First-principles data

When TaNb2AsO10 (Pm) is calculated with r2SCAN, the mean atomic volume is 13.3 Å^3/atom.
When AlGaZnO4 (R3m) (-1.5% uniaxial strain along [11-20]) is calculated with PET-OMat-S (machine-learned potential), the mean atomic volume is 10.7 Å^3/atom.
When Mn3Ir2Al3 intermetallic (P-6m2) (-2% strain applied along the [0001] axis) is calculated with SevenNet-0 (machine-learned potential), the mean atomic volume is 15.3 Å^3/atom.
When Sc3In2N5 (C2/m) is calculated with PBE, the mean atomic volume is 12.1 Å^3/atom.
As measured, unstrained Bi2O2Se (I4/mmm) has a volume of 18.49 Å³/atom (diffraction). When bismuth oxyselenide (I4/mmm) (-1.5% strain applied along the [001] axis) is calculated with PBE, the mean atomic volume is 18.9 Å^3/atom.
When Pt4S3Se4Te (Pm) (-1% biaxial strain in the (001) plane) is calculated with rev-vdW-DF2, the mean atomic volume is 21.3 Å^3/atom.
We ran PET-OMAD-S (machine-learned potential) on GeSi4C5 (R3m) and found that its mean atomic volume is 10.7 Å^3/atom.
We ran PET-OMat-S (machine-learned potential) on MoCrGe2S2 (P2/m) (-3% biaxial strain in the (001) plane) and found that its mean atomic volume is 17.1 Å^3/atom.